DFT results

Compound	Space group	System	Theory	Remark	Result	experimental value
trigonal Ag₃AuSn₂	P-3m1, #164	-	r2SCAN meta-GGA	-	ρ 10.43 g/cm³; nearest-neighbor distance averaged over all atoms 2.909 Å; lattice constant a 4.788 Å; unit cell dimension c 6.082 Å; mean first-shell distance at the Ag site 3.117 Å	-
MoIr	Cmmm	-	r2SCAN meta-GGA	-	ρ 16.04 g/cm³; nearest-neighbor distance averaged over all atoms 2.629 Å; lattice constant a 6.544 Å; lattice parameter b 6.566 Å; unit cell dimension c 2.777 Å; ⟨d⟩ from the Mo site to its 11 NNs 2.734 Å	-
TeSe3O8	Ama2	-	r2SCAN+D3(BJ)	-	ρ 4.535 g/cm³; nearest-neighbor distance averaged over all atoms 1.718 Å; lattice constant a 5.136 Å; lattice parameter b 11.88 Å; unit cell dimension c 11.82 Å; average distance between Se and its 3 nearest neighbours 1.744 Å	-
triclinic RbScTeSe	P1, #1	-	r2SCAN meta-GGA	-	ρ 4.519 g/cm³; nearest-neighbor distance averaged over all atoms 2.955 Å; lattice constant a 7.235 Å; lattice parameter b 7.238 Å; unit cell dimension c 8.545 Å; average distance between Te and its 3 nearest neighbours 2.963 Å	-
rhombohedral BiLuO₃	R3c, #161	-	r2SCAN meta-GGA	-	ρ 9.408 g/cm³; nearest-neighbor distance averaged over all atoms 2.180 Å; lattice constant a 5.955 Å; unit cell dimension c 14.89 Å; ⟨d⟩ from the Lu site to its 6 NNs 2.231 Å	-
PdCu4Sn	F-43m	-	r2SCAN meta-GGA	-	ρ 9.731 g/cm³; nearest-neighbor distance averaged over all atoms 2.571 Å; lattice constant a 6.891 Å; ⟨d⟩ from the Pd site to its 16 NNs 2.888 Å	-
rhombohedral NiSnF₆	R-3, #148	-	HSE06 hybrid DFT	-	ρ 4.329 g/cm³; nearest-neighbor distance averaged over all atoms 1.974 Å; lattice constant a 5.302 Å; unit cell dimension c 13.77 Å; ⟨d⟩ from the Ni site to its 4 NNs 2.008 Å	a = 5.152, c = 13.763 Å (diffraction)
SiGeS2Se2	P21	-	r2SCAN+D3(BJ)	-	ρ 3.481 g/cm³; nearest-neighbor distance averaged over all atoms 2.200 Å; lattice constant a 6.252 Å; lattice parameter b 7.761 Å; unit cell dimension c 6.676 Å; β angle of the conventional unit cell 108.1 degrees	-
cubic Ag₃Ge	Pm-3m, #221	-	r2SCAN meta-GGA	-	ρ 9.490 g/cm³; nearest-neighbor distance averaged over all atoms 2.905 Å; lattice constant a 4.108 Å; ⟨d⟩ from the Ag site to its 12 NNs 2.905 Å	-
Ga3P2Sb	Imm2	-	DFT (PBEsol)	-	ρ 4.823 g/cm³; nearest-neighbor distance averaged over all atoms 2.396 Å; lattice constant a 3.995 Å; lattice parameter b 11.98 Å; unit cell dimension c 5.652 Å; ⟨d⟩ from the Ga site to its 4 NNs 2.452 Å	-
triclinic In₃GaS₄Te₂	P1, #1	-	r2SCAN meta-GGA	-	ρ 4.411 g/cm³; nearest-neighbor distance averaged over all atoms 2.418 Å; lattice constant a 7.037 Å; lattice parameter b 7.175 Å; unit cell dimension c 7.785 Å; average distance between Ga and its 4 nearest neighbours 2.389 Å	-
La2InGa3Al4	Amm2	-	DFT (PBEsol)	-	ρ 5.667 g/cm³; nearest-neighbor distance averaged over all atoms 2.717 Å; lattice constant a 6.103 Å; lattice parameter b 6.093 Å; unit cell dimension c 11.19 Å; average distance between Ga and its 5 nearest neighbours 2.593 Å	-
tetragonal MgNb₂Si₂	P4/mbm, #127	-	DFT (PBEsol)	-	ρ 5.601 g/cm³; nearest-neighbor distance averaged over all atoms 2.559 Å; lattice constant a 6.770 Å; unit cell dimension c 3.445 Å; ⟨d⟩ from the Nb site to its 6 NNs 2.635 Å	-
tetragonal Rh₃Cu	P4/mmm, #123	-	r2SCAN meta-GGA	-	ρ 11.63 g/cm³; nearest-neighbor distance averaged over all atoms 2.632 Å; lattice constant a 2.696 Å; unit cell dimension c 7.313 Å; ⟨d⟩ from the Rh site to its 12 NNs 2.664 Å	-
trigonal ZrW₂Mo₂C₅	P3m1, #156	-	r2SCAN meta-GGA	-	ρ 10.86 g/cm³; nearest-neighbor distance averaged over all atoms 2.197 Å; lattice constant a 2.962 Å; unit cell dimension c 14.31 Å; ⟨d⟩ from the Zr site to its 6 NNs 2.354 Å	-
sphalerite (zinc sulphide)	-	+2% isotropic strain within the (110) plane	r2SCAN meta-GGA	-	ρ 4.037 g/cm³; nearest-neighbor distance averaged over all atoms 2.345 Å; minimum distance from S to its nearest neighbors 2.345 Å; maximum first-shell S–neighbour separation r_max 2.362 Å; out-of-plane strain ε⊥ for the (110) orientation -1.409 %	unstrained ZnS (cubic, F-43m): density = 4.079 g/cm³ (single crystal, 302 K)
Cu3AsS4	P-43m	+1.6% biaxial strain in the (001) plane	r2SCAN meta-GGA	-	ρ 4.445 g/cm³; nearest-neighbor distance averaged over all atoms 2.282 Å; minimum distance from S to its nearest neighbors 2.277 Å; maximum first-shell S–neighbour separation r_max 2.308 Å; out-of-plane strain ε⊥ for the (001) orientation -2.008 %	unstrained Cu3AsS4 (enargite, Pmn21): density = 4.45 g/cm³ (natural mineral)
tetragonal Cs₄GaI₅	I4, #79	-	DFT (PBEsol)	-	ρ 3.993 g/cm³; nearest-neighbor distance averaged over all atoms 3.432 Å; lattice constant a 11.65 Å; unit cell dimension c 7.575 Å; average distance between Cs and its 6 nearest neighbours 3.792 Å	-
monoclinic PtAl₅	C2/m, #12	-	DFT (PBEsol)	-	ρ 5.958 g/cm³; nearest-neighbor distance averaged over all atoms 2.699 Å; lattice constant a 14.12 Å; lattice parameter b 2.904 Å; unit cell dimension c 4.757 Å; β angle of the conventional unit cell 109.4 degrees	-
thortveitite-type zinc pyrophosphate	-	-	HSE06 hybrid DFT	-	ρ 4.232 g/cm³; nearest-neighbor distance averaged over all atoms 1.616 Å; lattice constant a 6.585 Å; lattice parameter b 8.301 Å; unit cell dimension c 4.529 Å; β angle of the conventional unit cell 105.1 degrees	Zn2P2O7 (α, C2/c): density = 4.1 g/cm³ (directly measured density)
orthorhombic BeHg₃S₂Se₂	Fmm2, #42	-	r2SCAN meta-GGA	-	ρ 7.184 g/cm³; nearest-neighbor distance averaged over all atoms 2.322 Å; lattice constant a 8.151 Å; lattice parameter b 8.265 Å; unit cell dimension c 11.43 Å; average distance between Be and its 4 nearest neighbours 2.188 Å	-
tetragonal Sn₂MnO₄	P4₂/mbc, #135	-	r2SCAN meta-GGA	not the ground state	ρ 5.820 g/cm³; nearest-neighbor distance averaged over all atoms 1.963 Å; lattice constant a 8.384 Å; unit cell dimension c 5.786 Å; ⟨d⟩ from the Mn site to its 6 NNs 1.920 Å	-
orthorhombic La₂CoRhSi₆	Amm2, #38	-	r2SCAN meta-GGA	-	ρ 5.813 g/cm³; nearest-neighbor distance averaged over all atoms 2.459 Å; lattice constant a 5.971 Å; lattice parameter b 5.967 Å; unit cell dimension c 9.751 Å; average distance between Co and its 5 nearest neighbours 2.275 Å	-
ZrMn3CoCu	R3m	-	DFT (PBEsol)	-	ρ 8.460 g/cm³; nearest-neighbor distance averaged over all atoms 2.441 Å; lattice constant a 4.599 Å; unit cell dimension c 12.17 Å; average distance between Co and its 6 nearest neighbours 2.424 Å; average distance between Mn and its 6 nearest neighbours 2.341 Å	-
tetragonal SrMgTaPt₂	I-4m2, #119	-	r2SCAN meta-GGA	-	ρ 10.52 g/cm³; nearest-neighbor distance averaged over all atoms 2.779 Å; lattice constant a 4.414 Å; unit cell dimension c 11.07 Å; ⟨d⟩ from the Ta site to its 4 NNs 2.624 Å	-
monoclinic HfZr₃S₈	Pm, #6	-	r2SCAN+D3(BJ)	-	ρ 4.282 g/cm³; nearest-neighbor distance averaged over all atoms 2.553 Å; lattice constant a 6.343 Å; lattice parameter b 3.664 Å; unit cell dimension c 12.01 Å; β angle of the conventional unit cell 100.1 degrees	-
tetragonal SrPbCl₄	P4/mmm, #123	-	r2SCAN meta-GGA	-	ρ 4.231 g/cm³; nearest-neighbor distance averaged over all atoms 3.028 Å; lattice constant a 4.948 Å; unit cell dimension c 6.998 Å; ⟨d⟩ from the Sr site to its 8 NNs 3.028 Å	-
orthorhombic SrPbTi₂O₆	Pmm2, #25	-	HSE06 hybrid DFT	-	ρ 6.535 g/cm³; nearest-neighbor distance averaged over all atoms 2.006 Å; lattice constant a 3.880 Å; lattice parameter b 7.779 Å; unit cell dimension c 4.096 Å; ⟨d⟩ from the Sr site to its 8 NNs 2.673 Å	-
orthorhombic LaAu	Cmcm, #63	-	r2SCAN meta-GGA	-	ρ 10.06 g/cm³; nearest-neighbor distance averaged over all atoms 3.155 Å; lattice constant a 3.999 Å; lattice parameter b 11.54 Å; unit cell dimension c 4.808 Å; ⟨d⟩ from the Au site to its 9 NNs 3.186 Å	a = 3.95, b = 11.2, c = 4.78 Å (on the paper's own axes)
anti-B-sesquioxide-type Mg3N2	C2/m	-	r2SCAN meta-GGA	-	ρ 2.914 g/cm³; nearest-neighbor distance averaged over all atoms 2.086 Å; lattice constant a 13.24 Å; lattice parameter b 3.284 Å; unit cell dimension c 8.076 Å; β angle of the conventional unit cell 100.7 degrees	Mg3N2 (body-centred cubic, Ia-3): density = 2.71 g/cm³
Hg3AsClI2	Pm	-	r2SCAN meta-GGA	-	ρ 6.818 g/cm³; nearest-neighbor distance averaged over all atoms 2.649 Å; lattice constant a 6.895 Å; lattice parameter b 4.666 Å; unit cell dimension c 7.418 Å; β angle of the conventional unit cell 99.63 degrees	-
tetragonal LaSi₂NbO₈	I-4, #82	-	r2SCAN meta-GGA	-	ρ 5.385 g/cm³; nearest-neighbor distance averaged over all atoms 1.742 Å; lattice constant a 4.796 Å; unit cell dimension c 11.15 Å; ⟨d⟩ from the La site to its 8 NNs 2.444 Å	-